DFT results

3R-CuAlO2, +3% uniaxial strain along [1-100] / HSE06 hybrid DFT (remark: doubtful: the result may have an error that comes from the set-up or the analysis) / volume: 10.2 Å3/atom; vs measured: unstrained CuAlO2 (R-3m): volume 10.04 Å³/atom (diffraction)
Sb2AsS2 in C2/m / DFT-LDA / volume: 22.9 Å3/atom; vs measured: volume 24.04 Å³/atom (diffraction)
La2AlGaO6 in R-3 / SevenNet-0 (machine-learned potential) / volume: 11.7 Å3/atom
Sc4ZrFe5 in P4/mmm / MACE-MPA-0 (machine-learned potential) / volume: 15.7 Å3/atom